MoTe2 (molybdenum telluride), two-dimensional (2D) nanosheet by r2SCAN+rVV10 -> calculated VBM–CBM gap 1.17 eV
WMoSe4 (space group P-6m2), +2.4% shear strain between [1-100] and [11-20] by GW (G0W0@PBEsol) -> calculated VBM–CBM gap 1.14 eV [expt.: Mo0.5W0.5Se2 (monolayer, P63/mmc): optical gap = 1.57 eV (monolayer, 300 K, photoluminescence)]